Q: What does HSE06 give for MgCoNi2B (P4/mmm)?
A: The ΔH$_f$ is -0.11 eV/atom.

Q: What does r²SCAN give for FeRuBa$_2$Se$_6$ (Fm$\bar{3}$m, #225)?
A: The DOS within ~0.2 eV of E$_F$ is 0.654 states/eV per atom, the near-E$_F$ spin polarization is -41.34 % and the maximum local spin moment is 3.440 μ_B.

Task: estimate the GGA-PBEsol result for Sn$_4$Fe (P4/mcc, #124).
Answer: ΔH$_f$ -0.03 eV/atom

Q: What does PET-OMat-S (machine-learned potential) give for In$_2$AgAuNi (P3m1, #156)?
A: The elastic stiffness constant C$_{44}$ is 31.00 GPa, the polycrystalline Poisson's ratio ν (Hill average) is 0.396, the longitudinal sound speed in the polycrystalline material is 3.319 km s⁻¹, the polycrystalline shear wave velocity is 1.378 km s⁻¹ and the elastic Debye temperature θ$_D$ is 172.2 K.

Q: What does PET-MAD-S 1.6 (machine-learned potential) give for ZnSn$_3$Te$_4$ (R$\bar{3}$m, #166)?
A: The minimum optical phonon frequency ω$_{min}$ at the Γ point (imaginary modes negative) is -51.25 1/cm.

Q: What does r2SCAN+D3(BJ) give for Ta3SBr7 (Cm) (+3% uniaxial strain along [010])?
A: The median ħω of optical transitions is 5.309 eV, the strain energy E$_s$ is 6.509 meV per atom and the longitudinal stress in uniaxial tension (+) or compression (−) is 2.735 GPa.

Task: estimate the TASK result for HgS (R3m).
Answer: calculated bandgap energy 0.36 eV
Measurements on HgS (cinnabar (alpha), P3121) find a band gap of 2.1 eV (direct).

Task: estimate the PET-OMat-S (machine-learned potential) result for UNaO$_3$ (Pm$\bar{3}$m, #221).
Answer: average volume per atom 15.8 Å^3/atom
In experiments on UNaO3 (Pnma), the volume is 14.11 Å³/atom (diffraction).

Q: What does r²SCAN give for Mn4Cu3Al (Immm) (at 6 GPa)?
A: The average volume per atom is 11.0 Å^3/atom.

Task: estimate the r²SCAN result for Sn$_2$Au$_5$Cu$_5$ (P2, #3) (at 7.5 gigapascals).
Answer: average volume per atom 15.1 Å^3/atom

Q: What does rev-vdW-DF2 give for Bi$_2$Ga$_2$Te$_5$ (P$\bar{3}$m1, #164)?
A: The DOS within ~0.2 eV of E$_F$ is 0.389 states/eV per atom.

Q: What does PET-OMAD-S (machine-learned potential) give for Ir$_3$Co (Pm$\bar{3}$m, #221) ((001)-plane biaxial strain: -1.2%)?
A: The strain energy E$_s$ is 8.123 meV per atom and the half-trace of the in-plane stress tensor (compression negative) is -8.402 GPa.

Task: estimate the GGA-PBEsol result for In3PAs2 (I-4m2) (remark: without LO-TO splitting).
Answer: highest optical phonon frequency at Γ 298 1/cm

Task: estimate the PET-OMAD-S (machine-learned potential) result for GaIn$_3$Te$_3$Se (Cm, #8) (-0.75% strain applied along the [010] axis).
Answer: strain energy E$_s$ 0.244 meV per atom and longitudinal stress in uniaxial tension (+) or compression (−) -0.375 GPa

Task: estimate the GAM result for Mg$_3$HgS$_4$ (R3m, #160).
Answer: ε(0) 9.7

Task: estimate the MS2 result for MgInF5 (Immm).
Answer: calculated bandgap energy 4.32 eV